DFT results

| crystal | symmetry | functional | theoretical electronic band gap [eV] | experimental value |
|---|---|---|---|---|
| hexagonal diamond Si | P63/mmc | B3PW91 | 1.76 | band gap 1.2 eV (4-layer polytype, optical transmission) |